- Ba2YPaO6 (Fm-3m), at 10 GPa: LAK calculated E$_g$^dir 4.072 eV
- RbBa$_4$Sb$_3$O (#140), under biaxial strain of -2% in the (001) plane: DFT (PBE) calculated E$_g$^dir 1.011 eV
- Ti$_2$N$_2$ClBr (#25): PBE+D2 calculated E$_g$^dir 0.622 eV
- WMoSe$_4$ (#187): HSE06@PBE calculated E$_g$^dir 1.787 eV; vs measured: WMoSe4 (alloy, P63/mmc): smallest direct gap 1.56 eV (optical absorption at room temperature)
- Ga2PAs (P3m1), +2.4% biaxial strain in the (0001) plane, other dimensions held: HSE06@PBE calculated E$_g$^dir 1.260 eV; vs measured: GaP0.5As0.5 (alloy, F-43m): smallest direct gap 2.04 eV (polycrystal, 1e+17 carriers per cm³, 300 K, electroreflectance)
- GeSi$_7$ (#38), uniaxial strain ε = +0.5% along [001]: hybrid DFT (HSE06) calculated E$_g$^dir 1.341 eV
- Mg$_5$SSe$_2$Te$_2$ (#44): PBE0 calculated E$_g$^dir 3.549 eV
- SnGePCl, nanosheet, in-plane strain: +0.75%, biaxial: HSE03 calculated E$_g$^dir 1.629 eV
- Cd4SSeTe2 (Pm, #6), +1.2% biaxial strain in the (001) plane: LAK calculated E$_g$^dir 0.652 eV
- Ga$_2$SeS (#8): DFT (LDA) calculated E$_g$^dir 0.913 eV
- InAlS$_3$ (#8), uniaxial strain ε = -1% along [010]: GW (G₀W₀@PBE) calculated E$_g$^dir 2.759 eV
- In$_2$SeS (#187): DFT (r2SCAN) calculated E$_g$^dir 0.909 eV